Calculations on a 2D form of 2H-tungsten(IV) telluride (1 layer) with rev-vdW-DF2 yield an ionization potential of 4.87 eV.
Calculations on Mn-site Co in manganese iron titanium oxide (MnFeTi2O6) (space group #146) (1 in 4) with PBEsol yield a density of states within about 0.4 eV of the Fermi energy of 0.370 states/eV per atom, a net spin magnetisation per cell of 0.000 μB and a highest spin magnetic moment among all atomic sites of 3.415 μB.
Calculations on the (11-20) surface of Mg3ZnO4 (space group R-3m) (7.5 Å film) with PBEsol yield an ionization potential of 4.66 eV.
With PBE, we obtain for fluorite CdF2 (space group Fm-3m) a ΔE_f of -2.18 eV atom⁻¹. When it is measured, the formation enthalpy is -700 kJ/mol (298 K, thermochemical tables).
With r²SCAN+D3(BJ), we obtain for 3R-tungsten(IV) sulfide an a of 3.171 angstrom, a c-axis lattice parameter of 18.56 angstrom, a density ρ of 7.644 g/cm3, a ⟨d_NN⟩ of 2.405 angstrom and a mean interlayer distance of 6.186 angstrom. When it is measured, a = 3.158, c = 18.49 Å (3R) and the density is 7.73 g/cm³ (3R).
Calculations on As-site Sn in Ga3AsSb2 (space group #119) (1 in 5) with PET-OMat-S (machine-learned potential) yield a substitution energy E_sub of 0.71 eV.
With PBEsol, we obtain for the (100) surface of intermetallic FeCo2Ni2 (space group #12) (10.6 Å film) a ⟨d_NN⟩ of 2.398 angstrom, a geometric slab thickness excluding atomic radii of 9.666 angstrom and a shortest interatomic contact of 2.354 angstrom.
Calculations on the (110) surface of W (space group Im-3m) (6.8 Å film) with EAM (force field) yield a γ_surf of 2.31 J/m2. Experimentally, W (Im-3m) has a mean surface energy of 2.9 J/m².
Calculations on a neutral native P interstitial in Al3NPSb (space group #8) (36-atom cell) with r2SCAN yield a density of states within about 0.4 eV of the Fermi energy of 0.114 states/eV per atom.
Calculations on the (110) surface of ordered Sc0.5In0.5N (space group #123) (4.5 Å film) with LDA yield a conduction band minimum below the vacuum level of 4.00 eV.
With PBE, we obtain for the (110) surface of intermetallic CoFe (space group #221) (5.9 Å film) a vacuum work function of 3.91 eV.
Calculations on the (100) surface of strontium hafnium zirconium oxide (Sr2HfZrO6) (space group #87) (8.6 Å film) with PBEsol yield an ionization potential of 5.92 eV.
Calculations on the (11-20) surface of CGeSi6 (space group #156) (3.7 Å film) with PBE yield a calculated band gap of 0.76 eV.
With PBEsol, we obtain for ordered Ge0.5Si0.5O2 (space group #4) a calculated band gap of 4.14 eV.
With PBEsol, we obtain for Pt-site Zn in RuIrPtNiAl4 (space group #47) (1 in 4) an a of 2.974 angstrom, a unit cell dimension b of 5.861 angstrom, a c-axis lattice parameter of 6.013 angstrom, a mean distance between the dopant and its 14 nearest neighbours of 2.784 angstrom and a ΔV/V (per-atom volumes) of 0.214 %.
With PBE, we obtain for a neutral S vacancy defect (next to 1 Hg and 3 Mg) in ordered Mg0.5Hg0.5S (space group #160) (28-atom cell) an average outward breathing displacement of the defect's nearest neighbours of -0.128 angstrom and a maximum host-atom displacement of 1.390 angstrom.